Calculations on eitelite Na2MgC2O6 (at 7.5 GPa) with HSE06+D3(BJ)-ATM yield a calculated bandgap of 6.6 eV. With HSE06@PBE, we obtain for GaAlN2 in Pmn21 (at 2 GPa) a calculated bandgap of 4.4 eV. With PBEsol+D3(BJ), we obtain for In3GaN4 in P-43m a calculated bandgap of 0.0 eV. With DFT-PBE, we obtain for MgZn2O3 in P3m1 a calculated bandgap of 1.2 eV. In the lab, MgZn2O3 (alloy, P63mc) shows a band gap of 3.99 eV (film, optical transmission).